DFT results

ordered In0.5Ga0.5Se (space group P-6m2), gallium-site lead (next to 1 In and 3 Se), 1-in-12 replacement by r²SCAN+rVV10 (remark: doubtful: it includes the strain energy of another functional's geometry) → substitution energy 1.30 eV
MgP2 (space group Pna21), neutral phosphorus monovacancy (site 2 of 2), magnesium-rich, 48 atoms/cell by LDA (remark: doubtful: it includes the strain energy of another functional's geometry) → E_form 1.90 eV
Sr2OPo (space group P4/nmm) by mTASK → me* 0.35 m0
Zr3Fe2Ir (110) (space group P4/mmm), 9.0 Å slab by LDA (remark: doubtful) → vacuum work function 3.68 eV
L21 VNi2Ga, vanadium-site tungsten, 1-in-8 replacement by MACE-MPA-0 (machine-learned potential) → substitution energy 1.04 eV
Nb2O2F3 (space group C2/c) by r2SCAN → cell volume per atom 12.9 Å3/atom; vs experiment: volume = 12.79 Å³/atom (296 K, diffraction)
V6Fe7 (space group R-3m) by PBEsol (remark: doubtful) → elastic stiffness constant C13 142.8 GPa, elastic stiffness constant C33 380.7 GPa, elastic stiffness constant C44 98.08 GPa, largest local magnetic moment (spin contribution) 0.882 μB, Poisson's ratio (Voigt–Reuss–Hill average) 0.290, longitudinal sound velocity vl (polycrystalline) 7.165 km/s
Ba3Mg2Cu2Sb4 (space group P-3m1), neutral barium monovacancy (9-fold site), simulation box of 44 atoms by r²SCAN+D3(BJ) (remark: doubtful: the moment doesn't fit the electron count, so bands are partly filled on this k-mesh) → computed largest spacing between adjacent energy levels near the Fermi level 0.338 eV, computed HOMO-LUMO energy gap ΔEHL 0.000 eV
H2InAsO5 (space group P-1) by LDA → computed largest spacing between adjacent energy levels near the Fermi level 2.359 eV, computed HOMO-LUMO energy gap ΔEHL 2.359 eV
scheelite-type SrMoO4 (space group I41/a), molybdenum-site arsenic, 1-in-4 replacement by r2SCAN → a 5.388 angstrom, length of lattice vector c 12.03 angstrom, average of the 4 shortest interatomic distances from the doping site 1.705 angstrom, change in cell volume per atom -0.788 %
ordered HfS1.6Se0.4 (space group C2/m) by rVV10 → cell volume per atom 23.4 Å3/atom
DyNi2Ge2 (100) (space group I4/mmm), 8.1 Å slab by r2SCAN → vacuum work function 4.15 eV